Calculated properties

According to r2SCAN+rVV10, AuCuSe₂Te₂ (P2/c) has a density of 7.73 g/cm³, an energy above competing phases of 47 meV/atom and a cohesive energy of 3.12 eV/atom. According to Boltzmann transport with scattering in proportion to the density of states (r2SCAN's bands fitted to HSE06's, with spin-orbit coupling), PbZrO4 (P2/c) (temperature: 300, bands: hse06, doping: 18) has a Seebeck coefficient with 10¹⁸ electrons per cm³ at 300 K, with scattering in proportion to the density of states of -375 μV/K and a Seebeck coefficient with 10¹⁸ holes per cm³ at 300 K, with scattering in proportion to the density of states of 654 μV/K. According to r2SCAN meta-GGA, Cu₁₅Sr₂Zn₂ (R3̄m) has a net magnetic moment of 0.00 μB/atom. According to Boltzmann equation in r2SCAN, hexagonal GaO₃Y (P6₃cm) has a share of the lattice thermal conductivity that is tunnelling between modes at 300 K by the Boltzmann equation in r2SCAN of 6.83 %, a ratio of the best direction's lattice thermal conductivity to the worst's at 300 K by the Boltzmann equation in r2SCAN of 1.54, a lattice thermal conductivity in its worst direction at 300 K by the Boltzmann equation in r2SCAN of 9.55 W/(m K), a mean width of the phonons, as a share of their frequency, at 300 K by the Boltzmann equation in r2SCAN of 2.78 % and a mean lattice thermal conductivity at 300 K by the Boltzmann equation in r2SCAN of 11.27 W/(m K). According to r2SCAN, from the optical spectrum, La₃N₆Ta₂ (I4/mmm) has a plasma energy of the free electrons of 2.82 eV. At the r2SCAN meta-GGA level, Ga₃N₃OZn (Pmn2₁) shows a density of 6.01 g/cm³, an energy above competing phases of 5 meV/atom and a cohesive energy of 4.30 eV/atom. At the r2SCAN+rVV10 level, Sr4Se3 (R-3m) shows a formation energy of -2.00 eV/atom. At the r2SCAN meta-GGA level, FeIr₈ (I4/mmm) shows a net magnetic moment of 0.20 μB/atom. At the r2SCAN+D4 level, GeSb₂Te₄ (R3m) shows a net magnetic moment of 0.00 μB/atom. At the r2SCAN+rVV10 level, the (110) face of C₂F₅LaN₄Sr₃ (Cm) shows a surface energy of 0.87 J/m2. According to r2SCAN meta-GGA, BiPdS (P2₁3) has a lowest optical vibration at Γ of 58 cm⁻¹ and a highest vibration at Γ, without the longitudinal shift of 255 cm⁻¹. According to Boltzmann equation in r2SCAN+U, Bi₂FeGaO₆ (P1) has a share of the lattice thermal conductivity that is tunnelling between modes at 300 K by the Boltzmann equation in r2SCAN+U of 28.12 % and a mean width of the phonons, as a share of their frequency, in r2SCAN+U at 300 K of 6.7 %. According to r2SCAN meta-GGA, NaSe₂Sm (R3̄m) has a formation energy of -1.98 eV/atom. At the r2SCAN meta-GGA level, Cu₆InO₈ (Fm3̄m) shows a largest atomic moment of 0.54 μB, a magnetisation of 0.05 T, a size of the spin polarisation at Fermi level of 4 % and a lead of parallel spins over the best other order of -44 meV per magnetic atom. At the r2SCAN+rVV10 level, GeY₂ (P6̄2m) shows a bulk modulus of 70 GPa. According to PBEsol+U, of the electrons alone, at long wavelengths, LiNb₂O₅ (P1̄) has a refractive index of 2.384 and a birefringence of 0.240. At the r2SCAN+rVV10 level, maslovite (BiPtTe) shows a density of 11.80 g/cm³, an energy above competing phases of -14 meV/atom, a cohesive energy of 4.09 eV/atom and a states at Fermi level of 0.46 per eV per atom. In the lab, BiPtTe (maslovite, Pa-3) shows a density of 11.81 g/cm³ (calculated from X-ray cell). According to r2SCAN meta-GGA, Ge₇La₃ (Cmmm) has a density of 6.50 g/cm³, an energy above competing phases of 141 meV/atom, a cohesive energy of 4.44 eV/atom and a states at Fermi level of 0.46 per eV per atom. At the r2SCAN, quasi-harmonic to first order level, RuSi₂ (Cmce) shows a mean linear thermal expansion at 300 K by r2SCAN of 6.4 10⁻⁶/K, a mean linear thermal expansion from 300 to 1000 K by r2SCAN of 7.3 10⁻⁶/K, a mean Grüneisen parameter at 300 K by r2SCAN of 1.53 and a thermal pressure coefficient at 300 K by r2SCAN of 3.79 MPa/K. According to r2SCAN+rVV10, BBe₂F₂O₃Rb (R32) has a volume of 12.1 Å³/atom. Measurements on it find a volume of 12.53 Å³/atom (293 K, diffraction). According to r2SCAN+rVV10, the (212) face of N₂WY (Pnma) has a work function of 3.56 eV. According to r2SCAN meta-GGA, LaO₃Sr₂ (Immm) has a shear modulus of 60 GPa and a Young's modulus of 152 GPa. At the r2SCAN+rVV10 level, the (101) surface of AgCdVO4 (Pnma) shows a surface energy of 0.90 J/m2. At the r2SCAN meta-GGA level, Ag₈Al₄Ba (I4/mmm) shows a bulk modulus of 82 GPa. According to anisotropic Eliashberg theory in r2SCAN, C₂Nb₂Ti (C2/c) has a superconducting temperature by anisotropic Eliashberg theory in r2SCAN, with any correction for spin-orbit coupling of 6.3 K. According to r2SCAN meta-GGA, CoFe₁₄Si (Cmmm) has a largest atomic moment of 2.80 μB, a magnetisation of 2.40 T, a size of the spin polarisation at Fermi level of 42 % and a lead of parallel spins over the best other order of 98 meV per magnetic atom. At the r2SCAN meta-GGA level, BiO₂Y₂ (I4/mmm) shows a volume of 20.2 Å³/atom. According to r2SCAN meta-GGA, L12 Pd3Au (Pm-3m) has a bulk modulus of 174 GPa. According to r2SCANh, GeO (P2₁2₁2₁) has a net magnetic moment of 0.00 μB/atom. According to perturbation theory (r2SCAN), Ba3Mo2O9 (R-3c) (temperature: 900, bands: hse06, carriers: electrons, doping: 19) has an electronic permittivity, as AMSET was given it of 4.1. At the r2SCAN meta-GGA level, GeHfSe (P4/nmm) shows a formation energy of -1.04 eV/atom. At the r2SCAN+rVV10 level, Al2TeSe (R3m) shows a bulk modulus of 28 GPa.